Computed values

compound	symmetry	system	experimental value	functional	remark	result
TiSiC2	P3m1, #156	-	-	MACE-MPA-0 (machine-learned potential)	-	K_0 176 GPa
HfGeSi2O8	Pmmm, #47	+1.2% uniaxial deformation along [100]	-	HSE06@PBE	-	calculated minimum direct energy gap 3.474 eV
AuAg7	Pmm2	-	-	EAM (force field)	-	lowest optical-branch frequency at the BZ center (negative for an imaginary mode) 46.58 cm^-1
SrYIr4C4	F222, #22	-	-	GGA-PBEsol	-	heat of formation 0.1 eV atom⁻¹
TiNiGeSi	Pm, #6	-	-	PET-OMat-S (machine-learned potential)	-	average volume per atom 14 A^3/atom
GaAlO3	R3c, #161	(0001)-plane biaxial strain: +2.4%, cell clamped out of plane	-	GGA-PBEsol	-	mean NN distance 1.920 Å; shortest O–neighbor distance in the first coordination shell 1.913 Å; distance from O to its farthest first-shell neighbor 2.124 Å
Ag7VO6	R3, #146	-	-	PBE+U	-	unit cell dimension a 6.606 Å; cell length c 17.49 Å
α′-Ag3In	Pm-3m, #221	+3% uniaxial deformation along [001], cell otherwise fixed	-	GGA-PBE	-	lowest optical-branch frequency at the BZ center (negative for an imaginary mode) 73.35 cm^-1
TlInS2-II	R-3m, #166	+4.5% shear, axes [0001] and [11-20]	-	GGA-PBEsol	-	lowest optical-branch frequency at the BZ center (negative for an imaginary mode) 34.35 cm^-1
In2AlGaN4	P3m1, #156	+0.8% uniaxial deformation along [11-20]	-	GGA-PBEsol	-	average volume per atom 13 A^3/atom
Sn2Pb5Si	P3m1, #156	-	-	PET-OMat-S (machine-learned potential)	-	G_VRH 8.01 GPa; Hill Young's modulus E_H 22.10 GPa; second-order elastic constant C11 38.94 GPa; second-order elastic constant C12 26.12 GPa; second-order elastic constant C13 24.83 GPa; second-order elastic constant C33 45.86 GPa
H4CoO2BrCl	Cm, #8	AFM, alternating (110) planes	-	GGA-PBE	-	average volume per atom 14 A^3/atom
InGaS2	P-6m2	-	-	PBE+D3(BJ)	-	second-order elastic constant C13 11.87 GPa; second-order elastic constant C33 38.17 GPa; second-order elastic constant C44 11.10 GPa; Poisson's ratio (Hill) 0.252
ThTi2O6	C2/m	-	-	GGA-PBEsol	-	lowest optical-branch frequency at the BZ center (negative for an imaginary mode) 107.9 cm^-1; ⟨ε_∞⟩ 5.538; mean long-wavelength refractive index 2.353
Pd4GeTi	P-6m2, #187	under 6 GPa pressure	-	GGA-PBEsol	-	D(E) averaged from about 0.2 eV below to about 0.2 eV above E_F 0.707 states/eV per atom
TaWN2	Pmm2, #25	(001)-plane biaxial strain: -0.75%	-	r²SCAN	-	average volume per atom 10 A^3/atom
Sr2GeMnO6	P-3m1, #164	under 6 GPa pressure	-	r²SCAN	not the ground state	hole effective mass m_h* harmonically averaged over directions 1.509 m0; max. atomic spin moment m_s 2.460 μ_B
Ta2AsP	Imm2, #44	-	-	GGA-PBE	-	D(E) averaged from about 0.2 eV below to about 0.2 eV above E_F 0.141 states/eV per atom
W3GaN	Pm-3m	-	-	GGA-PBEsol	-	volumetric mass density 15.53 g/cc; mean NN distance 2.209 Å; unit cell dimension a 4.081 Å; mean W-site bond distance (CN = 2) 2.040 Å
TiRu3Al2	P-3m1	-	-	GGA-PBE	-	average volume per atom 14 A^3/atom
PbSnS2	P21/c, #14	-	-	GGA-PBE	doubtful: it includes the strain energy of another functional's geometry	heat of formation -0.4 eV atom⁻¹
SiO2	Pna21, #33	(001)-plane biaxial strain: +1.5%	unstrained SiO2 (amorphous, fused quartz glass): density 2.2 g/cm³ (293 K)	GGA-PBE	-	unit cell dimension a 5.210 Å; b lattice parameter 7.216 Å; cell length c 5.076 Å; volumetric mass density 2.091 g/cc; mean NN distance 1.626 Å; shortest Si–neighbor distance in the first coordination shell 1.626 Å
WNbC	P3m1, #156	-	-	GGA-PBEsol	-	D(E) averaged from about 0.2 eV below to about 0.2 eV above E_F 0.355 states/eV per atom; mean magnitude of the group velocity on the Fermi surface 6.379 10⁵ m/s; direction-averaged Drude plasma frequency 5.679 eV; unscreened plasma energy in the basal plane 5.462 eV; ω_p ∥ c 6.091 eV; direction-averaged ρλ 10.61 10⁻¹⁶ Ω m²
BiGaSe2Te	R3m, #160	-	-	PBE+D3(BJ)	-	heat of formation -0.3 eV atom⁻¹
TaV3O8	Cmmm, #65	(100)-plane biaxial strain: +0.8%	-	PET-OMat-S (machine-learned potential)	-	E_strain 2.319 meV per atom; mean in-plane stress (negative in compression) 4.228 GPa
IrCo3GeSi3	Pm, #6	-	-	r²SCAN	-	net spin moment 0.2 Bohr magnetons per atom
InCuO	Cmme	-	-	PW91	-	D(E) averaged from about 0.4 eV below to about 0.4 eV above E_F 0.157 states/eV per atom
TaNiAl2	I-4m2	-4.5% uniaxial strain along [001]	-	optB86b-vdW	-	average volume per atom 14 A^3/atom
Co2NiCu	Cm, #8	-	-	GGA-PBEsol	-	D(E) averaged from about 0.2 eV below to about 0.2 eV above E_F 1.151 states/eV per atom; mean magnitude of the group velocity on the Fermi surface 2.237 10⁵ m/s; spin polarization P close to the Fermi level -71.70 %; max. atomic spin moment m_s 1.577 μ_B
Ag2PbO2	C2/c, #15	-3% uniaxial deformation along [100]	-	WC	-	E_strain 1.653 meV per atom; uniaxial stress (tension positive) -0.985 GPa
Nd2NiO4	I4/mmm, #139	-	Nd2NiO4 (P42/ncm): ordered moment 3.2 μB (for Nd, at 1.5 K, by neutron diffraction, on a polycrystal)	GGA-PBEsol	-	D(E) averaged from about 0.2 eV below to about 0.2 eV above E_F 1.856 states/eV per atom; spin polarization P close to the Fermi level 91.39 %; max. atomic spin moment m_s 2.674 μ_B
SiZrO4	Pmmn, #59	-	SiZrO4 (zircon, I41/amd): formation enthalpy -2033.4 kJ/mol (298 K)	GGA-PBEsol	doubtful: it includes the strain energy of another functional's geometry	heat of formation -2.7 eV atom⁻¹